Calculated properties

With rev-vdW-DF2, we obtain for Pb2SiC (Pmm2) a lattice constant a of 3.172 Å, a lattice constant b of 3.567 Å, a lattice constant c of 8.290 Å, a density of 8.044 g/cm³, a mean distance to the nearest neighbour of 2.244 Å and a shortest distance from Pb to its first shell of neighbours of 2.417 Å.
With DFT-r2SCAN, we obtain for Hf3 Nb1 O8 (No. 115) (ε$_{biax}$ = -0.8% in the (110) plane) a lattice constant a of 3.551 Å, a lattice constant c of 10.19 Å, a density of 9.773 g/cm³, a mean distance to the nearest neighbour of 2.046 Å, a shortest distance from Nb to its first shell of neighbours of 2.034 Å and a longest distance from Nb to its first shell of neighbours of 2.034 Å.
With DFT-r2SCAN, we obtain for ordered Ta$_{0.5}$Nb$_{0.5}$Al$_3$ (No. 12) (under uniaxial strain of +2.4% in the [001] direction) a lattice constant a of 14.29 Å, a lattice constant b of 3.814 Å, a lattice constant c of 9.580 Å, a density of 5.681 g/cm³, a mean distance to the nearest neighbour of 2.704 Å and a shortest distance from Ta to its first shell of neighbours of 2.710 Å.
In the lab, CuAsS (Pnma) shows a = 11.347, b = 3.753, c = 5.453 Å (298 K, diffraction, on the paper's own axes). In the lab, unstrained CuAsS (lautite, Pna21) shows a density of 4.9 g/cm³ (measured). With DFT-r2SCAN, we obtain for lautite (CuAsS) (ε$_{biax}$ = +1% in the (010) plane) a lattice constant a of 11.45 Å, a lattice constant b of 3.740 Å, a lattice constant c of 5.463 Å, a density of 4.841 g/cm³, a mean distance to the nearest neighbour of 2.279 Å and a shortest distance from S to its first shell of neighbours of 2.276 Å.
With DFT-r2SCAN, we obtain for As1 Bi1 Sr3 (No. 221) (external pressure of 4.5 GPa) a lattice constant a of 5.630 Å, a density of 5.087 g/cm³, a mean distance to the nearest neighbour of 3.048 Å, a shortest distance from Sr to its first shell of neighbours of 2.815 Å, a longest distance from Sr to its first shell of neighbours of 2.815 Å and a change in volume of -10.91 %.
With DFT-PBEsol, we obtain for Bi1 O3 Ru1 (No. 161) (ε$_{biax}$ = -3% in the (0001) plane) a lattice constant a of 5.562 Å, a lattice constant c of 13.02 Å, a density of 10.22 g/cm³, a mean distance to the nearest neighbour of 2.074 Å, a shortest distance from Ru to its first shell of neighbours of 2.013 Å and a longest distance from Ru to its first shell of neighbours of 2.020 Å.
With DFT-PBE, we obtain for Cu1 F4 In1 (No. 65) a lattice constant a of 6.918 Å, a lattice constant b of 7.541 Å, a lattice constant c of 3.374 Å, a density of 4.799 g/cm³, a mean distance to the nearest neighbour of 2.144 Å and a shortest distance from Cu to its first shell of neighbours of 2.154 Å.
Calculations on ordered In$_{0.5}$Al$_{0.5}$P$_{0.5}$Sb$_{0.5}$ (No. 160) (ε$_{biax}$ = -1% in the (0001) plane) with DFT (LDA) yield a lattice constant a of 4.145 Å, a lattice constant c of 21.05 Å, a density of 4.685 g/cm³, a mean distance to the nearest neighbour of 2.527 Å, a shortest distance from Al to its first shell of neighbours of 2.474 Å and a longest distance from Al to its first shell of neighbours of 2.636 Å.
Calculations on PbSnBi2 (R3m) (at 6 GPa) with DFT (LDA) yield a lattice constant a of 4.029 Å, a density of 11.04 g/cm³, a mean distance to the nearest neighbour of 3.036 Å, a shortest distance from Bi to its first shell of neighbours of 3.023 Å, a longest distance from Bi to its first shell of neighbours of 3.119 Å and a change in volume of -9.899 %.
Calculations on C1 Se6 Sn2 (No. 21) (external pressure of 1.5 GPa) with DFT-PBE yield a lattice constant a of 6.301 Å, a lattice constant b of 12.98 Å, a lattice constant c of 7.251 Å, a density of 4.051 g/cm³, a mean distance to the nearest neighbour of 2.253 Å and a shortest distance from C to its first shell of neighbours of 1.995 Å.
With DFT-PBE, we obtain for Pb2ZrSnO6 (R3m) (-0.75% uniaxial strain along [0001]) a lattice constant a of 5.898 Å, a lattice constant c of 14.56 Å, a density of 8.180 g/cm³, a mean distance to the nearest neighbour of 2.139 Å, a shortest distance from Sn to its first shell of neighbours of 2.053 Å and a longest distance from Sn to its first shell of neighbours of 2.130 Å.
Calculations on Nb3 Se6 V1 (No. 182) with DFT-PBEsol yield a lattice constant a of 5.962 Å, a lattice constant c of 12.57 Å, a density of 6.896 g/cm³, a mean distance to the nearest neighbour of 2.525 Å, a shortest distance from Se to its first shell of neighbours of 2.502 Å and a longest distance from Se to its first shell of neighbours of 2.607 Å.
With rev-vdW-DF2, we obtain for SnGe3Se2Te2 (Pm) a lattice constant a of 4.476 Å, a lattice constant b of 4.131 Å, a lattice constant c of 11.65 Å, a density of 5.778 g/cm³, a mean distance to the nearest neighbour of 2.709 Å and a β of the conventional cell of 91.01 °.
With DFT-r2SCAN, we obtain for Mg1 Pb1 S1 Se1 (No. 123) a lattice constant a of 4.059 Å, a lattice constant c of 5.864 Å, a density of 5.887 g/cm³ and a mean distance to the nearest neighbour of 2.870 Å.
Calculations on Ba2 Mo1 O6 Zr1 (No. 225) (under uniaxial strain of -1.2% in the [111] direction) with DFT-PBEsol yield a lattice constant a of 8.197 Å, a density of 6.729 g/cm³, a mean distance to the nearest neighbour of 2.184 Å, a shortest distance from Zr to its first shell of neighbours of 2.100 Å, a longest distance from Zr to its first shell of neighbours of 2.100 Å and a mean transverse strain of 0.365 %.
With DFT-PBEsol, we obtain for Ni3 Pd4 (No. 166) (ε$_{biax}$ = +3% in the (0001) plane) a lattice constant a of 2.746 Å, a lattice constant c of 43.32 Å, a density of 10.60 g/cm³, a mean distance to the nearest neighbour of 2.520 Å, a shortest distance from Ni to its first shell of neighbours of 2.404 Å and a longest distance from Ni to its first shell of neighbours of 2.746 Å.